Simulation summary

Compound	Symmetry	Case	Theory	Remark	Result	experiment
Ge3Sn3N8	P-6	-	rSCAN	doubtful	hole mass (harmonic mean over directions) 1.961 m_e	-
triclinic silica (SiO2)	P1	under biaxial strain of -1% in the (001) plane	PET-MAD-S 1.6 (machine-learned potential)	-	volume 16.8 Å³ per atom	unstrained SiO2 (P1): volume = 14.74 Å³/atom (diffraction)
Mo2SSe2Te	P3m1	+0.75% biaxial strain in the (0001) plane	HSE06@PBE	-	calculated band gap 0.79 eV	-
SiC4	R3m	+2% biaxial strain in the (0001) plane	DFT-PBE	-	strain normal to the (0001) plane -0.349 %	-
orthorhombic Sr2RuO2S2	Imm2	under biaxial strain of +2% in the (001) plane	SevenNet-l3i5 (machine-learned potential)	-	volume 19.0 Å³ per atom	-
rhodochrosite (manganese carbonate)	R-3c	-	PBE+U	-	lattice constant a 4.839 Å; lattice constant c 15.88 Å	a = 4.769, c = 15.654 Å (rhodochrosite, natural crystal, about 91 mol% MnCO3 with Fe, Mg, Ca)
HfTi3N4	C2/m	-	DFT-PBE	-	volume 10.2 Å³ per atom	-
orthorhombic WTiO4	Cmmm	under biaxial strain of -1% in the (010) plane	DFT-r2SCAN	-	density of states at the Fermi level 0.588 states/eV per atom	-
WTe2	-	sheet	DFT-PBE	-	ionization potential 4.65 eV	-
pyrophanite (manganese titanate)	R-3	under biaxial strain of -4.5% in the (0001) plane	DFT-PBEsol	-	mean electron effective mass 1.73 electron masses	-
rhombohedral ordered Si0.5Ge0.3Sn0.2	R3m	at a pressure of 0.5 GPa	DFT (LDA)	-	volume 22.3 Å³ per atom	-
trigonal Zn3Se2Te	P-3m1	-	PET-OMat-S (machine-learned potential)	-	lowest optical phonon at the zone centre (negative if imaginary) -51.36 cm⁻¹	-
InAl2P3	P3m1	at 4 GPa	GLLB-SC	-	calculated smallest direct gap 3.164 eV	-
rhombohedral vanadium sesquioxide	-	at a pressure of 2 GPa	DFT-PBEsol	-	lattice constant a 4.765 Å; lattice constant c 14.22 Å; density 5.339 g/cm³; mean distance to the nearest neighbour 1.943 Å; mean distance from the V site to its 6 nearest neighbours 1.977 Å	V2O3 (R-3c) at ambient pressure: density = 4.87 g/cm³ (293 K); V2O3 (corundum, R-3c) at ambient pressure: a = 4.952, c = 14.003 Å (single crystal, metallic phase)
tetragonal MnNi2	I4/mmm	-	PET-OMat-S (machine-learned potential)	-	volume 11.7 Å³ per atom	-
rhombohedral ordered In0.5Al0.5P0.25As0.75	R3m	under biaxial strain of -1.6% in the (11-20) plane	DFT-r2SCAN	-	lattice constant a 3.791 Å; lattice constant c 37.44 Å; density 5.673 g/cm³; mean distance to the nearest neighbour 2.642 Å; shortest distance from P to its first shell of neighbours 2.512 Å; longest distance from P to its first shell of neighbours 2.795 Å	-